Simulation summary

Within r2SCAN+rVV10, ZrMoSe3Te (space group P3m1) (biaxial ε∥ = -1.6%, (0001) plane) is found to have an atomic volume of 23.6 Å^3/atom.

Within EAM (force field), bcc aluminum is found to have an atomic volume of 15.6 Å^3/atom. When Al (Fm-3m) is measured, the volume is 16.41 Å³/atom (diffraction).

Within GFN1-xTB (tight binding), CSi7 (space group Pm) (uniaxially strained by -4.5% along [100]) is found to have an atomic volume of 18.5 Å^3/atom.

Within LDA, ScBiFe2O6 (space group R3) (ferromagnetic) is found to have an atomic volume of 10.6 Å^3/atom.